Calculated properties

r²SCAN gives V4IrAu [P4/mmm] a D(E) averaged from about 0.2 eV below to about 0.2 eV above EF of 1.454 states/eV per atom.
r²SCAN gives Sr2AuO4 [I4/mmm] (on the lattice of Sr2CuO4) a D(E) averaged from about 0.2 eV below to about 0.2 eV above EF of 0.084 states/eV per atom.
OFR2 gives Pd5Pt [P4/mmm] a D(E) averaged from about 0.2 eV below to about 0.2 eV above EF of 2.100 states/eV per atom.
mBEEF gives dizirconium silicide (Zr2Si) [I4/mcm] (+1.6% biaxial strain in the (001) plane, other dimensions held) a D(E) averaged from about 0.2 eV below to about 0.2 eV above EF of 0.455 states/eV per atom, an elastic strain energy of 9.046 meV per atom and a mean in-plane normal stress in the tension-positive convention of 4.751 GPa.
LDA predicts that Ba2CuO4 [I4/mmm] (on the lattice of Ba2AgO4) has a D(E) averaged from about 0.2 eV below to about 0.2 eV above EF of 0.745 states/eV per atom.
WC predicts that BaAgZn2Ga [Imm2] has a D(E) averaged from about 0.2 eV below to about 0.2 eV above EF of 0.511 states/eV per atom.
r2SCAN+rVV10 gives BaZrN2 [R-3m] a D(E) averaged from about 0.2 eV below to about 0.2 eV above EF of 0.085 states/eV per atom.
HSE predicts that orthorhombic SrCuO2 has a D(E) averaged from about 0.2 eV below to about 0.2 eV above EF of 0.129 states/eV per atom.
r²SCAN predicts that MgRh2Al [Fm-3m] has a D(E) averaged from about 0.2 eV below to about 0.2 eV above EF of 0.265 states/eV per atom, an average Fermi velocity of 8.817 10⁵ m/s, a Hill-averaged shear modulus GH of 100.1 GPa, an isotropic Young's modulus in the Voigt–Reuss–Hill (VRH) scheme of 252.0 GPa, a C11 of 308.2 GPa and a C12 of 107.4 GPa.
LDA predicts that rhenium triboride (ReB3) [R-3m] has a D(E) averaged from about 0.2 eV below to about 0.2 eV above EF of 0.323 states/eV per atom.
r²SCAN predicts that TaV4W [F-43m] has a D(E) averaged from about 0.2 eV below to about 0.2 eV above EF of 0.320 states/eV per atom, a polarization-averaged intraband plasma energy of 3.397 eV and a ρ0λ averaged over transport directions of 24.06 10⁻¹⁶ Ω m².
GFN1-xTB (tight binding) gives GeSiC [P3m1] (at 1.5 GPa) a D(E) averaged from about 0.2 eV below to about 0.2 eV above EF of 0.185 states/eV per atom.
r2SCAN+rVV10 gives Cu2HfP2 [P-3m1] (at 8 GPa) a D(E) averaged from about 0.2 eV below to about 0.2 eV above EF of 0.104 states/eV per atom.
optB88-vdW predicts that Ga4P3As [R-3m] has a D(E) averaged from about 0.2 eV below to about 0.2 eV above EF of 0.474 states/eV per atom.
TM predicts that BaPt3B2 [P6/mmm] (on the lattice of BaRh3B2) has a D(E) averaged from about 0.2 eV below to about 0.2 eV above EF of 0.536 states/eV per atom.
GGA-PBEsol predicts that TiTaSi [P4/nmm] has a D(E) averaged from about 0.2 eV below to about 0.2 eV above EF of 0.547 states/eV per atom.
GGA-PBEsol predicts that Cu2CdSnSe2Te2 [Fmm2] has a D(E) averaged from about 0.2 eV below to about 0.2 eV above EF of 0.083 states/eV per atom, a Hill-averaged shear modulus GH of 20.01 GPa, an isotropic Young's modulus in the Voigt–Reuss–Hill (VRH) scheme of 53.65 GPa, a ν_VRH of 0.341, a longitudinal wave speed cL in a polycrystal of 3.712 km s⁻¹ and a shear sound speed (polycrystalline) of 1.825 km s⁻¹.
r2SCAN+rVV10 gives YbNi2Si2 [I4/mmm] (remark: doubtful: the average over energy may be far from the value at the Fermi level itself, and can even change the other way) a D(E) averaged from about 0.2 eV below to about 0.2 eV above EF of 1.348 states/eV per atom.
LDA predicts that ScInBiO2 [I4mm] (-2.4% biaxial strain in the (001) plane) has a D(E) averaged from about 0.2 eV below to about 0.2 eV above EF of 0.220 states/eV per atom.
r2SCAN+rVV10 predicts that CaSc2Au3 [P4/mmm] has a D(E) averaged from about 0.2 eV below to about 0.2 eV above EF of 0.612 states/eV per atom.
r2SCAN-L predicts that L12 NbRh3 (+3% biaxial strain in the (110) plane, other dimensions held) has a D(E) averaged from about 0.2 eV below to about 0.2 eV above EF of 0.667 states/eV per atom, an average Fermi velocity of 4.600 10⁵ m/s, an elastic strain energy of 45.07 meV per atom and a mean in-plane normal stress in the tension-positive convention of 15.56 GPa.
HSE gives PdNiAgIn2 [P3m1] (at 4 GPa) a D(E) averaged from about 0.2 eV below to about 0.2 eV above EF of 0.411 states/eV per atom.
r²SCAN predicts that TiRu2 [Fd-3m] (on the lattice of TiCo2) has a D(E) averaged from about 0.2 eV below to about 0.2 eV above EF of 0.926 states/eV per atom.
LAK predicts that MgCu3B [Pm-3m] has a D(E) averaged from about 0.2 eV below to about 0.2 eV above EF of 0.317 states/eV per atom.
HSE predicts that Sc2ZnAl [Fm-3m] has a D(E) averaged from about 0.2 eV below to about 0.2 eV above EF of 0.422 states/eV per atom and an average Fermi velocity of 5.027 10⁵ m/s.
LDA gives RuPt [P4/mmm] (+5.4% shear strain between [100] and [001]) a D(E) averaged from about 0.2 eV below to about 0.2 eV above EF of 1.317 states/eV per atom, an average Fermi velocity of 4.873 10⁵ m/s, an elastic strain energy of 30.09 meV per atom and a shear stress of 12.49 GPa.
WC gives MgSc2In [Pmmm] a D(E) averaged from about 0.2 eV below to about 0.2 eV above EF of 0.959 states/eV per atom.
r²SCAN gives Hf2AlSi2 [Immm] (-1.6% biaxial strain in the (010) plane) a D(E) averaged from about 0.2 eV below to about 0.2 eV above EF of 0.376 states/eV per atom, an elastic strain energy of 7.500 meV per atom and a mean in-plane normal stress in the tension-positive convention of -4.530 GPa.
HSE gives LaYCo [Immm] (at 2 GPa) (remark: doubtful: the average over energy may be far from the value at the Fermi level itself, and can even change the other way) a D(E) averaged from about 0.2 eV below to about 0.2 eV above EF of 0.623 states/eV per atom.
GGA-PBEsol gives dicobalt boride (Co2B) [I4/mcm] (-0.8% biaxial strain in the (001) plane) a D(E) averaged from about 0.2 eV below to about 0.2 eV above EF of 0.995 states/eV per atom, a spin polarisation near the Fermi level of -48.53 %, a maximum site-projected spin moment of 0.958 μ_B, an elastic strain energy of 1.522 meV per atom and a mean in-plane normal stress in the tension-positive convention of -4.015 GPa. In experiments on unstrained Co2B (tetragonal CuAl2-type, I4/mcm), the ordered moment is 0.8 μB (for Co).
BLYP gives Co4PtNi [P6/mmm] (at 3 GPa) a D(E) averaged from about 0.2 eV below to about 0.2 eV above EF of 1.162 states/eV per atom, a spin polarisation near the Fermi level of -78.03 % and a maximum site-projected spin moment of 1.729 μ_B.
HSE predicts that TiZn2Si [P4/mmm] (+2% biaxial strain in the (001) plane, other dimensions held) has a D(E) averaged from about 0.2 eV below to about 0.2 eV above EF of 0.214 states/eV per atom, an average Fermi velocity of 8.372 10⁵ m/s, an elastic strain energy of 10.89 meV per atom and a mean in-plane normal stress in the tension-positive convention of 5.792 GPa.